At the DFT-HSE06 level, cubic perovskite barium titanate shows a formation enthalpy of -3.22 eV/atom. In the lab, BaTiO3 (P4mm) shows a formation enthalpy of -1660 kJ/mol (298 K, Barin's thermochemical tables).
At the DFT-r2SCAN level, zinc-blende magnesium selenide shows a formation enthalpy of -1.47 eV/atom. Experiment gives MgSe (rocksalt, Fm-3m) a formation enthalpy of -272.3 kJ/mol (298 K).
According to DFT-r2SCAN, calcium peroxide (C2/c, monoclinic) has a formation enthalpy of -2.16 eV/atom. In the lab, CaO2 (I4/mmm) shows a formation enthalpy of -652.7 kJ/mol (298 K).
At the DFT-r2SCAN level, Sc4In3Ga (P4/mmm, tetragonal) shows a formation enthalpy of -0.57 eV/atom.
According to DFT-r2SCAN, Ni15Ti4O24 (P-3m1, trigonal) has a formation enthalpy of -1.78 eV/atom.
According to DFT-r2SCAN, α-strontium phosphate (R-3m, rhombohedral) has a formation enthalpy of -3.16 eV/atom. Measurements on it find a formation enthalpy of -3.293 eV/atom (298 K).
At the r²SCANh level, chalcopyrite cadmium silicon arsenide (I-42d, tetragonal) shows a formation enthalpy of -0.22 eV/atom. Experimentally, CdSiAs2 (I-42d) has a formation enthalpy of -74.5 kJ/mol, or -0.193 eV/atom.
At the DFT-r2SCAN level, Cu6SnO8 (Fm-3m, cubic) shows a formation enthalpy of -0.94 eV/atom.
According to DFT-HSE06, Ca2Mn3O8 (C2/m) has a formation enthalpy of -2.21 eV/atom.
At the DFT-r2SCAN level, bismuth antimonate (I41/a, tetragonal) shows a formation enthalpy of -1.39 eV/atom.
According to DFT-r2SCAN, Fe3Pd5 (Cmmm, orthorhombic) has a formation enthalpy of -0.13 eV/atom.
At the DFT-r2SCAN level, Sm2Cu5Al5 (Pmmm, orthorhombic) shows a formation enthalpy of -0.48 eV/atom.
At the r²SCANh level, orthorhombic LaFeO3 (Pnma) shows a formation enthalpy of -2.88 eV/atom. Experimentally, it has a formation enthalpy of -1351 kJ/mol (compiled experimental thermochemistry).
At the DFT-r2SCAN level, Ba4BiO6 (R-3c, rhombohedral) shows a formation enthalpy of -2.39 eV/atom.
At the DFT-r2SCAN level, DyGaAl (P-6m2, hexagonal) shows a formation enthalpy of -0.66 eV/atom.
At the DFT-r2SCAN level, Ru2Be2Al (P4/mbm, tetragonal) shows a formation enthalpy of -0.61 eV/atom.
According to r²SCAN+rVV10, β-calcium nitride has a formation enthalpy of -0.98 eV/atom. As measured, Ca3N2 (Ia-3) has a formation enthalpy of -439.6 kJ/mol (298 K).
According to r²SCAN+rVV10, MgZnO2 (R-3m, rhombohedral) has a formation enthalpy of -2.31 eV/atom.
At the DFT-r2SCAN level, Ti5ON4 (Immm, orthorhombic) shows a formation enthalpy of -2.08 eV/atom.
At the DFT-r2SCAN level, huntite-type SmAl3(BO3)4 shows a formation enthalpy of -3.08 eV/atom.
At the r²SCAN+rVV10 level, SrAuAs (P63/mmc, hexagonal) shows a formation enthalpy of -1.05 eV/atom.
According to DFT-r2SCAN, PdBi (P63/mmc) has a formation enthalpy of -0.30 eV/atom.
According to DFT-r2SCAN, Hf24Ge15Bi (Imm2, orthorhombic) has a formation enthalpy of -0.71 eV/atom.
At the DFT-r2SCAN level, Mo9Ni7P6 (P-1) shows a formation enthalpy of -0.46 eV/atom.
At the DFT-r2SCAN level, Ca3Ag3Ga8 (Immm, orthorhombic) shows a formation enthalpy of -0.43 eV/atom.
At the DFT-r2SCAN level, Sm8Pd7CuSb16 (I-4m2) (no spin) shows a formation enthalpy of -0.90 eV/atom.
According to DFT-r2SCAN, rock-salt yttrium arsenide has a formation enthalpy of -1.82 eV/atom. As measured, it has a formation enthalpy of -324 kJ/mol (298 K, thermochemical tables).
According to DFT-r2SCAN, La2Zr3Ge4 (Pnma) has a formation enthalpy of -0.93 eV/atom.
At the rev-vdW-DF2 level, beryllium arsenide (Ia-3, cubic) (spin-paired calculation) shows a formation enthalpy of -0.09 eV/atom.
At the r²SCAN0 level, LuYO3 (P63/mmc, hexagonal) shows a formation enthalpy of -3.83 eV/atom.
At the DFT-r2SCAN level, CsSrH3 (Pm-3m, cubic) shows a formation enthalpy of -0.48 eV/atom.
At the DFT-HSE06 level, La15Mo8SbO48 (Cm) shows a formation enthalpy of -2.85 eV/atom.